[r²SCAN] hexagonal UPtAl [P-62m, no. 189]: net magnetic moment μ = 0.0 Bohr magnetons per atom [experiment: net moment = 0.46 μB/atom (at a low temperature, from the magnetisation, on a single crystal)]
[r2SCAN+D4] triclinic AuXeF7 [P1, no. 1]: net magnetic moment μ = 0.0 Bohr magnetons per atom
[r²SCAN] triclinic NaCuFe2S4 [P1, no. 1]: net magnetic moment μ = 0.0 Bohr magnetons per atom
[r²SCAN] tetragonal tantalum hemihydride [P4_2, no. 77]: net magnetic moment μ = 0.0 Bohr magnetons per atom
[r2SCAN+rVV10] monoclinic CsTcCl5 [C2/m, no. 12]: net magnetic moment μ = 0.0 Bohr magnetons per atom
[r²SCAN] tetragonal Sc2Ni2Ge [I4/mmm, no. 139]: net magnetic moment μ = 0.0 Bohr magnetons per atom
[PBE] rhombohedral moly disulfide [R3m, no. 160]: net magnetic moment μ = 0.0 Bohr magnetons per atom
[r2SCAN+rVV10] La2CuAuSe4 [Pma2]: net magnetic moment μ = 0.0 Bohr magnetons per atom
[HSE06] cubic Cs2PbSnI6 [Fm-3m, no. 225]: net magnetic moment μ = 0.0 Bohr magnetons per atom
[r²SCAN] tetragonal Y2NiAl4Ge2 [I4/mmm, no. 139]: net magnetic moment μ = 0.0 Bohr magnetons per atom
[PBE] tetragonal SrNi2B2C [I4/mmm, no. 139]: net magnetic moment μ = 0.0 Bohr magnetons per atom
[r2SCAN+D4] monoclinic TeCl [C2/m, no. 12]: net magnetic moment μ = 0.0 Bohr magnetons per atom
[r2SCAN+U] antifluorite dipotassium monoxide: net magnetic moment μ = 0.0 Bohr magnetons per atom
[PBE] cubic In2TiCl6 [Fm-3m, no. 225]: net magnetic moment μ = 0.0 Bohr magnetons per atom
[r²SCAN] Cs2TcBr6 [Fm-3m]: net magnetic moment μ = 0.0 Bohr magnetons per atom
[PBE] rhombohedral Zr2Mn3Sn [R-3m, no. 166]: net magnetic moment μ = 0.2 Bohr magnetons per atom
[HSE06] NaBiO2 [C2/c]: net magnetic moment μ = 0.0 Bohr magnetons per atom
[HSE06] trigonal yttrium titanium tantalum oxide [P-31c, no. 163]: net magnetic moment μ = 0.0 Bohr magnetons per atom
[r2SCAN+U] rhombohedral Sr7Ni2O12 [R32, no. 155]: net magnetic moment μ = 0.1 Bohr magnetons per atom
[r²SCAN] cubic Si2O3F2 [I2_13, no. 199]: net magnetic moment μ = 0.0 Bohr magnetons per atom
[r²SCAN] alpha-aluminium trifluoride [R-3c, no. 167]: net magnetic moment μ = 0.0 Bohr magnetons per atom
[r²SCAN] monoclinic Sr4SiI4 [C2/m, no. 12]: net magnetic moment μ = 0.0 Bohr magnetons per atom
[r²SCAN] tetragonal Li2MoAl [P4/nmm, no. 129]: net magnetic moment μ = 0.0 Bohr magnetons per atom
[r²SCAN] tetragonal Cs2AgSnAs2Cl [I-4m2, no. 119]: net magnetic moment μ = 0.0 Bohr magnetons per atom